Calculated properties

zircon-type LuVO4 (I41/amd)
functional: MS-B86bl
atomic volume: 13 Å³ per atom
lab value: volume = 12.80 Å³/atom (298 K, diffraction)

Al4P3As (R-3m)
functional: MACE-MPA-0 (machine-learned potential)
min. optical phonon freq. at Γ (imag. as negative): 87.25 cm-1

Rh4Zn3Al (I4/mmm)
functional: hybrid DFT (HSE06)
compression modulus: 195 GPa

Ni5Cu (P4/mmm)
functional: DFT (LDA)
net spin moment: 0.4 μ_B/atom

Ge₄S₇O (P1)
functional: DFT (r2SCAN)
formation energy: -0.5 eV atom⁻¹

Ba₂Ca₂P₂O (I4/mmm)
functional: MACE-MPA-0 (machine-learned potential)
Hill shear modulus: 30.56 GPa
Young's modulus E in the Hill approximation: 74.76 GPa
C11: 95.98 GPa
C12: 34.47 GPa
C13: 18.48 GPa
C33: 76.33 GPa

NaClF₂ (P6₃/mmc)
functional: DFT (r2SCAN)
remark: without LO-TO splitting
maximum zone-center phonon frequency (no LO-TO splitting): 604 cm-1

Ba₄ZnCd (Cmmm), -1.5% biaxial strain parallel to (001)
functional: DFT (r2SCAN)
remark: without LO-TO splitting
maximum zone-center phonon frequency (no LO-TO splitting): 98 cm-1

LiCu3TiTe4 (P-43m)
functional: PET-MAD-S 1.6 (machine-learned potential)
atomic volume: 25 Å³ per atom

MgNb₂Ir₃ (P4/mmm)
functional: DFT-PBEsol
C33: 281.7 GPa
C44: 121.9 GPa
unscreened plasma energy averaged over polarisation directions: 6.369 eV
in-plane Drude plasma frequency: 6.740 eV
ħω_p,c: 5.554 eV
orientationally averaged ρλ figure of merit: 7.421 10⁻¹⁶ Ω m²

FeNiPd₇ (Fmm2)
functional: EAM (force field)
compression modulus: 190 GPa

V3CrB8 (P6/mmm)
functional: DFT (r2SCAN)
mass density: 5.190 g/cm^3
⟨d_NN⟩: 1.908 angstrom
lattice parameter a: 5.953 angstrom
unit cell dimension c: 3.037 angstrom
mean bond length at the V site for 12-fold coordination: 2.294 angstrom
mean bond length at the Cr site for 12-fold coordination: 2.290 angstrom